Computed values

Crystal  Symmetry  expt.  Functional  Result
WC-type NbN  P-6m2  NbN (Fm-3m): plasma energy 10.6 eV (film, ellipsometry)  PBEsol  phonon-limited resistivity at 300 K along the best direction 27.40 μΩ cm; ratio of the highest to the lowest resistivity by direction 1.39; phonon-limited resistivity at 77 K by Ziman's formula 1.98 μΩ cm; rise of the phonon-limited resistivity with temperature at 300 K 0.51 % per K; Drude lifetime of the electrons at 300 K 57.2 fs; plasma energy in PBEsol 1.68 eV
LiLaSnS4  Ama2, No. 40  -  HSE06  theoretical least direct gap 3.47 eV